Calculated properties

Crystal, Symmetry, System, Theory, Remark, Result, lab value
(0001) trigonal Te surface, -, thickness t = 17.9 Å, LDA, -, VBM depth below vacuum 5.3 eV, Te (P3121): ionisation energy = 4.9 eV (photoemission threshold)
(010) InAl5N6 surface, "C2/m, monoclinic", thickness t = 13.3 Å, PBEsol, -, electron affinity (EA) 4.1 eV, -
(010) ZrHfO4 surface, "Cmmm, orthorhombic", thickness t = 6.9 Å, WC, -, electron affinity (EA) 3.8 eV, -
delafossite AlAgO2, "R-3m, rhombohedral", -, rev-vdW-DF2, -, calculated largest energy gap near the Fermi level 1.505 eV; calculated E_gap (HOMO-LUMO) 1.505 eV, "band gap = 3.2 eV (3-layer polytype, powder, diffuse reflectance)"
TiRuO4, Cmmm, "(010) surface, 6.7 Å film", PBE, -, work function φ 5.8 eV, -
SnGe3Si2N8, "R3m, rhombohedral", "point defect V_N^{0} (next to 2 Ge and 2 Si), 28-atom host supercell, chemical potentials taken from the elemental phases", PET-OMat-S (machine-learned potential), -, ΔEf 2.7 eV, -
SnHf3Se8, "P-3m1, trigonal", "two-dimensional crystal, 1-layer", PBE+D3(BJ), -, E_f -1.0 eV atom⁻¹, -
(010) Al6AsP2Sb3 surface, "Cm, monoclinic", thickness t = 18.6 Å, r2SCAN, doubtful: it includes the strain energy of another functional's geometry, E_surf 0.6 J m⁻², -
(10-10) Ru surface, -, thickness t = 11.8 Å, PBE, -, E_surf 3.0 J m⁻², -
Ge6Te5S, -, two-dimensional crystal, PW91, -, VBM depth below vacuum 4.4 eV, -
NbTiC2, "R-3m, rhombohedral", "point defect N_C, sublattice concentration 1/14", PBE, -, electronic density of states near the Fermi level (within about 0.4 eV) 0.330 states/eV per atom, -
Pt2SSe3, "Cm, monoclinic", "point defect V_S^{0}, 36 atoms per supercell", PBE+D3(BJ), -, electronic density of states near the Fermi level (within about 0.4 eV) 0.282 states/eV per atom, -
(001) TiGe2O6 surface, "C2, monoclinic", thickness t = 11.6 Å, PBEsol, "doubtful: the cells may differ in a second way, such as a distortion that only some of them made, so their differences needn't come from the stated change", VBM depth below vacuum 8.4 eV, -
Sn3S5Se, "P3m1, trigonal", "point defect As_Se, sublattice concentration 1/4", PBE+D3(BJ), doubtful, energy of substitution 1.5 eV, -
Sn3SiGe2C6, "Cm, monoclinic", -, PBEsol, doubtful: it includes the strain energy of another functional's geometry, E_f 0.6 eV atom⁻¹, -
GaAlSc2SiO8, "Cm, monoclinic", -, r2SCAN, doubtful: it includes the strain energy of another functional's geometry, formation energy referenced to the C2/m phases of Sc2Ga2SiO8 and Sc2Al2SiO8 2.810 meV atom⁻¹, -
(11-20) SnGe4Si surface, "P3m1, trigonal", 6.2 Å film with H-terminated surfaces, rev-vdW-DF2, -, electron affinity (EA) 3.8 eV, -
SnSi3, P-4m2, "In substituting for Sn, 25% In", LDA, -, cell length a 3.963 Å; cell parameter along the c axis 5.785 Å; average distance from the dopant site to its 4 nearest neighbors 2.526 Å; volume change per atom -0.196 %, -
corundum-type Lu2S3, -, -, PBE, doubtful: it includes the strain energy of another functional's geometry, E_f -2.0 eV atom⁻¹, -
Cd5HgS3Te3, P3m1, "Sb substituting for Te (site 2 of 3), 1 in 9", r2SCAN, "doubtful: the moment doesn't fit the electron count, so bands are partly filled on this k-mesh", calculated E_gap (HOMO-LUMO) 0.000 eV, -
(100) MoP2 surface, "C2/m, monoclinic", thickness t = 11.1 Å, PBEsol, -, E_surf 1.7 J m⁻², -
AlGaAsSb, "Pmm2, orthorhombic", "point defect Fe_Ga, x_Fe = 12.5%", HSE06, -, highest spin magnetic moment among all atomic sites 3.252 μ_B, -
(100) CuNiCo surface, "Imm2, orthorhombic", thickness t = 4.9 Å, PBEsol, -, mean NN distance 2.364 Å; film thickness measured between the outermost atomic centers 3.819 Å; separation of the closest pair of atoms 2.309 Å, -
(100) Ta2CN surface, "Imm2, orthorhombic", thickness t = 7.4 Å, PW91, -, work function φ 3.9 eV, -
(010) Zn3MgS3Se surface, "Cm, monoclinic", thickness t = 9.7 Å, PBEsol, -, electron affinity (EA) 3.6 eV, -
WNbS2Se2, "P-6m2, hexagonal", -, r²SCAN+rVV10, doubtful: it includes the strain energy of another functional's geometry, E_f -0.9 eV atom⁻¹, -
SnLi2N2, "P-3m1, trigonal", -, PBEsol, -, cell length a 3.257 Å; cell parameter along the c axis 5.441 Å, -
(11-20) Sn2STe surface, "R-3m, rhombohedral", thickness t = 4.3 Å, optB88-vdW, -, electron affinity (EA) 3.7 eV, -
BN, "P-6m2, hexagonal", "two-dimensional crystal, number of layers: 5", r²SCAN+rVV10, -, directionally averaged hole effective mass (harmonic mean) 2.592 m0, -
AlCuAg, "P3m1, trigonal", "point defect Ag_Cu^{0}, 27-atom host supercell, chemical potentials taken from the elemental phases", PBE+D3(BJ), doubtful: it includes the strain energy of another functional's geometry, ΔEf 0.0 eV, -
(001) B1 PbTe surface, -, thickness t = 12.9 Å, HSE06, "doubtful: the k-points may have missed a band edge, or a crossing of bands", electron affinity (EA) 3.3 eV, PbTe (Fm-3m): electron affinity = 4.6 eV (photoemission)
(11-20) Ba2N surface, "R-3m, rhombohedral", thickness t = 3.9 Å, PBEsol, -, E_surf 0.2 J m⁻², -